Simulation summary

Compound	Symmetry	Functional	Remark	Result	experimental value
rhombohedral strontium osmium fluoride (SrOsF₆)	R-3	DFT-PBEsol	doubtful: the cell is unstable against strain in DFT	c11 56.61 GPa; c12 34.75 GPa; c13 23.56 GPa; c33 103.1 GPa; c44 -1.46 GPa	-
anatase-type zirconium dioxide	-	DFT (r2SCAN)	-	atomic volume 14.4 Å^3/atom	ZrO2 (P21/c): volume 11.72 Å³/atom (diffraction)